Cu2Pt (I4/mmm) by PBEsol => volume per atom 12.6 Å3/atom
Al3In4N7 (R3m) by PBEsol => volume per atom 13.3 Å3/atom
MoTa2W3 (Cmm2) by optPBE-vdW => volume per atom 16.8 Å3/atom
Ag2AsNaSe4 (I-4) by r2SCAN => volume per atom 27.4 Å3/atom
SiSn2 (P3m1) by MS0 => volume per atom 29.6 Å3/atom
Fr6H2BrCl3 (Cm) by r2SCAN => volume per atom 43.2 Å3/atom
CdCu2Se4Si (I-42m) by PBEsol => volume per atom 21.9 Å3/atom
PdZn5 (P-62m) by SevenNet-0 (machine-learned potential) (remark: doubtful: it relaxed to a cell whose proportions differ from the given one's by over 8%) => volume per atom 14.7 Å3/atom
CSnV2 MAX phase (P63/mmc) by SevenNet-l3i5 (machine-learned potential) => volume per atom 13.7 Å3/atom
PdTe5 (P2/m) by HSE06 => volume per atom 29.1 Å3/atom
Ge2HfTaV2 (P4mm) by SCAN+rVV10 => volume per atom 15.4 Å3/atom
AlZr2 (Amm2) by BEEF-vdW => volume per atom 21.2 Å3/atom
NiPdSi2 (Pmc21) by MACE-MPA-0 (machine-learned potential) => volume per atom 13.4 Å3/atom
3R-MoS2 (R3m), pressure: 4 GPa by optPBE-vdW => volume per atom 17.3 Å3/atom [lab value: MoS2 (R3m) at ambient pressure: volume = 17.61 Å³/atom (diffraction)]
CaSe2Sn (P4/mmm) by PBEsol => volume per atom 26.0 Å3/atom
AuClO2Sr2 (R-3m) by PET-OMAD-S (machine-learned potential) => volume per atom 21.6 Å3/atom